DFT results

When Cs2SnZn2Te4 [C2/m] is calculated with HSE06, the lowest optical phonon at the zone centre (negative if imaginary) is 38.45 cm⁻¹.
When Al1 Ga2 Pt3 Y6 [C2] is calculated with r2SCAN, the calculated band gap is 0.0 eV.
We ran PET-MAD-S 1.6+D3(BJ) (machine-learned potential) on orthorhombic silicon disulfide (-1.5% uniaxial strain along [100]) and found that its lowest optical phonon at the zone centre (negative if imaginary) is 76.97 cm⁻¹.
We ran r2SCAN on AgGaO2 (silver gallium oxide) [I-42d] (-2.4% uniaxial strain along [110]) and found that its energy relative to the unstrained cell is 1.947 meV/atom and its uniaxial stress, positive in tension is -1.905 GPa.
When HfTi2Te3H6 [Cm] is calculated with r2SCAN, the highest zone-centre vibration of the computed cell is 1312 cm⁻¹ and the energy of mixing from HfTeH2 and TiTeH2 in the R3m structure is 8.607 meV/atom.
When Ag1 Ca1 Se4 Sr1 Y1 [P2/m] is calculated with rev-vdW-DF2, the hole mass (harmonic mean over directions) is 0.541 m_e and the highest zone-centre vibration of the computed cell is 230.6 cm⁻¹.
We ran r2SCAN on Hf1 Mg1 O6 Sc1 Y1 [R3] (-2.4% biaxial strain in the (0001) plane) and found that its lowest optical phonon at the zone centre (negative if imaginary) is 149.4 cm⁻¹, its mean electronic relative permittivity is 3.980, its long-wavelength refractive index (mean over directions) is 1.995 and its birefringence (extraordinary less ordinary index) is -0.021.
When Co1 Pt1 Si2 [Pmc21] is calculated with PBEsol, the elastic Debye temperature is 451.6 K.
We ran r2SCAN on Mo1 N3 V2 [R32] and found that its density of states within about 0.4 eV of the Fermi level is 0.400 states/eV per atom, its shear modulus (Hill average) is 255.7 GPa, its Young's modulus (Hill average) is 621.0 GPa, its highest zone-centre vibration of the computed cell is 644.4 cm⁻¹, its energy of mixing from MoN and VN in the P-6m2 structure is -41.51 meV/atom and its Poisson's ratio (Hill average) is 0.214.
When Hf1 N3 Y2 [P-3m1] is calculated with PBEsol, the lowest optical phonon at the zone centre (negative if imaginary) is 109.1 cm⁻¹.
When MgHfN2 [R-3m] is calculated with HSE06, the calculated smallest direct gap is 3.517 eV.
We ran HSEsol on Y4Au3Li [P4/mmm] (+2.4% biaxial strain in the (001) plane) and found that its lowest optical phonon at the zone centre (negative if imaginary) is 36.56 cm⁻¹.
We ran r2SCAN+SOC on Au1 Sb1 Sn2 [R3m] (remark: doubtful: it includes the strain energy of another functional's geometry) and found that its formation energy is 0.0 eV per atom.
We ran r2SCAN on MnFe2In3 [P4/mmm] and found that its density of states within about 0.4 eV of the Fermi level is 0.520 states/eV per atom, its spin polarisation near the Fermi level is -36.32 %, its highest zone-centre vibration of the computed cell is 206.5 cm⁻¹ and its largest spin moment on one atom is 3.787 μB.
We ran HSE06 on Ge1 I1 K1 O6 [P312] and found that its electron effective mass is 0.58 electron masses.
When Ge7 Si3 [R3m] (+2.4% biaxial strain in the (11-20) plane) is calculated with PBEsol, the lowest optical phonon at the zone centre (negative if imaginary) is 50.51 cm⁻¹.
When VIr [Pmma] is calculated with HSE06, the lowest optical phonon at the zone centre (negative if imaginary) is -95.41 cm⁻¹.
We ran PET-OMAD-S+D3(BJ) (machine-learned potential) on As4 Se3 Te3 [Cm] (-3% biaxial strain in the (100) plane, other dimensions held) and found that its energy relative to the unstrained cell is 17.99 meV/atom and its mean in-plane stress, positive in tension is -4.343 GPa.
When B1 S3 Sc1 [R-3c] is calculated with LDA, the volume is 18 Å³ per atom.
We ran r2SCAN on Fe8SbAs3 [I4mm] and found that its calculated band gap is 0.0 eV.
We ran MACE-MPA-0 (machine-learned potential) on C1 Ge3 Si2 [Imm2] (+1% biaxial strain in the (001) plane, other dimensions held) and found that its energy relative to the unstrained cell is 2.022 meV/atom and its mean in-plane stress, positive in tension is 1.746 GPa.
When rutile germania (-0.8% uniaxial strain along [001]) is calculated with revPBE0, the calculated band gap is 4.6 eV. Experimentally, unstrained GeO2 (rutile, P42/mnm) has a band gap of 4.6 eV (single crystal, spectroscopic ellipsometry).
We ran OFR2 on Ba2 Ge1 Se4 [Ama2] and found that its calculated band gap is 2.0 eV.
We ran rVV10 on WS2 (tungsten disulfide) [P63mc] (on the lattice of SnS2) and found that its mean distance to the nearest neighbour is 2.539 Å and its mean distance from the W site to its 6 nearest neighbours is 2.539 Å.